Computed values

formula  symmetry  case  measured  theory  remark  calculated band gap [eV]
Zr3NbC4  R-3m  +2% biaxial strain in the (0001) plane, other dimensions held  -  r2SCAN meta-GGA  -  0.0
trigonal Al4Se3S  P3m1  -  -  PBE+D3(BJ)  -  1.2
cubic manganese disulfide (MnS2)  Fd-3m  ferromagnetically ordered  MnS2 (Pa-3): band gap = 2.0 eV (approximate value quoted from Zhou et al.)  DFT (PBEsol)  -  0.0
orthorhombic HfGe2SiO8  Cmm2  -  -  HSEsol  -  4.4
cubic CoPtAl2  Fm-3m  -  -  DFT (PBEsol)  -  0.0
cubic cesium tin triiodide (CsSnI3)  Pm-3m  same cell size and shape as CsSnBr3  -  vdW-DF-cx  -  0.0
Cd4MgSe5  I-4m2  -  -  PBEsol+D3(BJ)  -  1.0
orthorhombic Mg2ZrO4  Imma  +3% strain along [010], no Poisson relaxation  -  DFT (PBEsol)  -  4.0
MnP-type zirconium monotelluride  -  -  -  revTPSS  -  0.0
rock-salt mercuric sulfide  -  -  HgS (cinnabar (alpha), P3121): band gap = 2.1 eV (direct)  HSEsol  -  0.0
cubic germanium monotelluride (GeTe)  Fm-3m  same cell size and shape as MnTe  unstrained GeTe (distorted rock salt, R3m): band gap = 0.6 eV  rVV10  -  0.0
tetragonal BaTiO3  P4mm  -  band gap = 3.1 eV (powder, diffuse reflectance)  DFT (PBEsol)  -  1.8
monoclinic CdSb4  P21/c  -  -  HSEsol  -  0.0
orthorhombic BaSrCuO3  Imm2  -0.75% (001) biaxial strain  -  DFT-LDA  -  0.0
silicon (Si)  -  nanosheet  -  WC  -  0.0
rhombohedral In2Ga3NAs4  R3m  -  -  r2SCANh  -  0.3
hexagonal PbSrTi2O6  P-6m2  -  Pb0.5Sr0.5TiO3 (alloy): optical gap = 3.55 eV (film)  DFT (PBEsol)  -  1.6
trigonal RuNi  P-3m1  -  -  DFT (PBEsol)  -  0.0
D022 VPd3  I4/mmm  +1.2% (001) biaxial strain  -  DFT (PBEsol)  -  0.0
CsCl-type MgAu  -  -1.5% (111) biaxial strain  -  WC  -  0.0
Sn4S7Te  R3m  -  -  DFT (PBE)  -  0.3
rhombohedral Ca2MgZn3O6  R3  -  -  HSE06@PBE  -  3.3
tetragonal BaPbZr2O6  P4/mmm  -  -  HSE06@PBE  -  4.7
cubic perovskite lead titanium oxide  -  -  -  PBE+U  -  2.0
GeBiSbS4  -  sheet  -  r2SCAN meta-GGA  -  0.2
trigonal Pb3HfZr2Se9  P3m1  at a pressure of 4 GPa  -  DFT (PBEsol)  -  0.0
TiSiO4  P2/c  at 16 GPa  -  MS2  -  2.8
tetragonal RuCoSnAl  P4mm  -1% (001) biaxial strain  -  DFT (PBEsol)  -  0.0
HfSnS2Se2  P3m1  -3.6% biaxial strain in the (0001) plane, other dimensions held  -  mBJ  -  0.7
trigonal Zr4Fe6AlSb  P-3m1  ferromagnetic (0001) planes stacked antiferromagnetically  -  DFT-LDA  -  0.0
delafossite PdCoO2  R-3m  under uniaxial strain of -4.5% in the [1-100] direction  unstrained PdCoO2 (R-3m): band gap = 0 eV (a metal, no gap)  LAK  -  0.0
alpha-BFO  -  -1% (10-10) biaxial strain  -  DFT (PBE)  not the ground state  0.0